Q: What does r²SCAN give for ordered KPbAs0.5Sb0.5 (space group P3m1)?
A: The calculated widest gap near the Fermi level is 0.476 eV and the calculated gap between filled and empty levels is 0.476 eV.

Task: estimate the r²SCAN result for a neutral O vacancy in Ca4PtBiO (space group I4mm) (35-atom simulation cell).
Answer: mean outward shift of the defect site's first shell of neighbours 0.118 Å and largest shift of a host atom 0.157 Å

Q: What does HSE06 give for Rb3IrO4 (space group I4/mmm) (remark: doubtful)?
A: The calculated widest gap near the Fermi level is 1.571 eV.

Q: What does SevenNet-l3i5 (machine-learned potential) give for a (110) slab of BaMgGe (space group P2_13) (slab thickness = 15.3 Å)?
A: The surface energy is 0.37 J/m2.

Task: estimate the GGA-PBEsol result for a neutral Te vacancy (site 1 of 5) in MgCd5SeTe5 (space group Pm) (24-atom simulation cell).
Answer: mean outward shift of the defect site's first shell of neighbours -0.329 Å and largest shift of a host atom 0.796 Å

Q: What does GGA-PBEsol give for a (101) slab of Co2Fe (space group I4/mcm) (slab thickness = 3.4 Å)?
A: The net magnetic moment is 2.18 μB/atom.

Task: estimate the PET-OMat-S (machine-learned potential) result for ZnCN2 (space group R-3m).
Answer: volume 11.0 Å³/atom
When ZnCN2 (I-42d) is measured, the volume is 13.16 Å³/atom (293 K, diffraction).

Q: What does SevenNet-l3i5 (machine-learned potential) give for Sc3PdSn2 (space group P4/mmm)?
A: The volume is 21.5 Å³/atom.